- SnReTe4 (P-6m2), at 3 GPa: rVV10 (remark: doubtful) density of states at the Fermi level 0.741 states/eV per atom
- Zn2Na2CSe (No. 99), uniaxially strained by +2.4% along [001], zero transverse strain: PET-OMat-S (machine-learned potential) strain energy per atom 1.050 meV/atom, axial stress under uniaxial loading (tensile positive) 0.857 GPa
- wurtzite GaP (P63mc), +1% uniaxial strain along [1-100]: GFN1-xTB (tight binding) strain energy per atom 0.719 meV/atom, axial stress under uniaxial loading (tensile positive) 1.036 GPa
- TiZr2N3 (No. 11), +2% equibiaxial strain in (010), other strain components zero: DFT-PBEsol calculated band gap 0.00 eV
- rutile SnO2 (P42/mnm), +0.5% biaxial strain in the (001) plane: DFT (LDA) m_e* 0.16 m_e; vs observed: unstrained SnO2 (P42/mnm): electron mass 0.3 m_e (density-of-states)
- Al2Cd3SiO8 (No. 8): DFT-PBE mean atomic volume 11.7 Å³/atom
- MnCoNa2O4 (No. 13): PBE+U net spin moment 0.38 μB per atom
- Ga8PAs6Sb (Pmm2), +1% biaxial strain in the (001) plane: DFT-PBEsol largest Ga–ligand distance in the first coordination shell 2.600 Å, (001) out-of-plane strain -0.921 %
- tetragonal barium metatitanate, P = 2 GPa: DFT-PBEsol lowest optical phonon frequency at Γ (imaginary shown as negative) -95.33 cm-1, mean electronic dielectric constant ε_∞ 6.392, directionally averaged long-wavelength refractive index 2.528, refractive index difference n_e − n_o -0.102; vs observed: BaTiO3 (P4mm) at ambient pressure: electronic permittivity 5.8 (from n squared), refractive index 2.365 (at 546 nm), size of the birefringence 0.064 (single crystal, at 600 nm)
- ordered LiTa0.5Nb0.5O3 (No. 146): vdW-DF (remark: doubtful) m_e* 1.27 m_e
- GaSe (gallium monoselenide), ultrathin sheet: HSE06@PBE VBM depth below vacuum 6.28 eV
- ordered BaZr0.5Ti0.5O3 (No. 38), +2% (001) biaxial strain: DFT-PBE calculated smallest valence-to-conduction band gap at the same k-point 3.053 eV
- B3V3N8 (No. 174): LAK calculated band gap 0.20 eV
- GaAl3O6 (R3): DFT-PBE B_0 222 GPa
- Cu2ZnSnS4 (I-42m), +2.4% biaxial strain in the (100) plane: RPBE mean atomic volume 22.1 Å³/atom; vs observed: unstrained Cu2ZnSnS4 (I-4): volume 20.02 Å³/atom (293 K, diffraction)
- CuSnAl2S5 (P3m1), at 4 GPa: rev-vdW-DF2 unit cell dimension a 3.527 Å, cell length c 14.48 Å, crystallographic density D_x 4.222 g cm⁻³, average nearest-neighbor distance 2.424 Å, shortest Al–neighbor distance in the first coordination shell 2.316 Å, largest Al–ligand distance in the first coordination shell 2.579 Å
- TaTiRu2Rh2Co2 (Pmmm), -1.2% biaxial strain in the (001) plane: PET-OMAD-S (machine-learned potential) mean atomic volume 13.0 Å³/atom
- LaYAl2O6 (Imm2), +5.4% shear strain between [001] and [100]: DFT-PBEsol (remark: doubtful) calculated smallest valence-to-conduction band gap at the same k-point 4.135 eV
- WRbAs2F (No. 123): DFT-PBE formation energy per atom -0.44 eV/atom
- PbSnF4 (lead tin tetrafluoride) (No. 20), starting from the C2221 structure, form 1: DFT-r2SCAN (remark: doubtful: it includes the strain energy of another functional's geometry) formation energy per atom -2.44 eV/atom
- CoNa2Si2O6 (No. 43): PBE+U net spin moment 0.27 μB per atom
- TiSnS2Se2 (No. 156), -1% (0001) biaxial strain: DFT (LDA) mean atomic volume 20.7 Å³/atom
- Ag5FBr4 (No. 139): SevenNet-0 (machine-learned potential) formation energy per atom -0.52 eV/atom
- Al2GaBAs4 (No. 8), uniaxial strain ε = +1.6% along [100]: HSE06@PBE calculated band gap 0.93 eV
- Al3YLa2O9 (No. 65): DFT-PBEsol mean atomic volume 10.5 Å³/atom
- ordered In0.25Ga0.75Te0.25Se0.75 (No. 156), +1% (0001) biaxial strain: PET-OMat-S+D3(BJ) (machine-learned potential) mean atomic volume 27.3 Å³/atom
- Sn3Pb4Se7 (No. 166), -2% (0001) biaxial strain: vdW-DF mean atomic volume 30.7 Å³/atom
- CoRh (No. 156), +1.2% (0001) biaxial strain: rSCAN net spin moment 1.28 μB per atom
- PtSeTe (P3m1), at 1.5 GPa: r2SCAN+rVV10 density of states within about 0.2 eV of the Fermi energy 0.295 states/eV per atom, Fermi velocity averaged over the Fermi surface 5.155 10⁵ m/s
- GeSb2Te4 (GST-124), ultrathin sheet, strained -2% along both in-plane axes: DFT-HSE06 (remark: doubtful) electron affinity χ 3.85 eV
- Ga3P2N, ultrathin sheet: DFT-PBE electron affinity χ 4.11 eV
- ZnCu12Eu (No. 226): PBE+U maximum local spin moment 6.710 Bohr magnetons